Calculated properties

Zn₃Cd₂MgS₆ in P3m1 by DFT (LDA) → theoretical minimum direct energy gap 1.295 eV
ScSi₂NbO₈ in I4̄ by PET-OMat-S+D3(BJ) (machine-learned potential) → V/N 9.5 Å³ per atom
InY₅N₆ in P2/m, (010)-plane biaxial strain: +0.8% by DFT (r2SCAN) → min. optical phonon freq. at Γ (imag. as negative) 81.23 cm-1
YLiSTe in P3m1 by HISS (remark: without LO-TO splitting) → highest-frequency Γ mode without LO–TO splitting 385 cm-1
In₂GdRbI₆ in R3 by hybrid DFT (HSE06) → ΔEf -1.25 eV atom⁻¹
HBr phase III in Cmc2₁, pressure: 1 GPa by r²SCAN+D3(BJ) → V/N 19.8 Å³ per atom; vs observed: HBr (Cmc21) at ambient pressure: volume 23.36 Å³/atom (diffraction)
cubic perovskite SrSiO₃ by PBEsol+SOC → theoretical energy band gap 2.98 eV
AuPt3 in Pmmm, on the lattice of RhPt3 by DFT-PBEsol → ρ(300 K) 8.0 micro-ohm cm
GaTaTiC in P3̄m1, (0001) biaxial strain, ε∥ = +3%, ε⊥ = 0 by DFT (LDA) → DOS within ~0.2 eV of EF 0.340 states/eV per atom
Rh2CdCu3 in Cmmm by DFT (LDA) → DOS within ~0.2 eV of EF 0.973 states/eV per atom
HgSr₂O₂Br₂ in C2/m by RS-DDH → theoretical minimum direct energy gap 5.848 eV
Sc4Sb3Se in Pm-3m by BEEF-vdW → ΔEf -1.06 eV atom⁻¹
ZnInGaS4 in I-4 by SOGGA → mh* (harmonic average over directions) 0.401 m_e
ferroelectric NbLiO₃ by HISS → theoretical energy band gap 5.90 eV; vs observed: optical gap 3.78 eV
ZrLi₂K₂Se₄ in C222 by PET-OMAD-S (machine-learned potential) → frequency of the highest optical mode at Γ in the computed cell 434.3 cm-1
PtK₂SeS in C2/c by DFT-PBEsol → average electronic part of the relative permittivity 5.886, orientationally averaged refractive index in the long-wavelength limit 2.426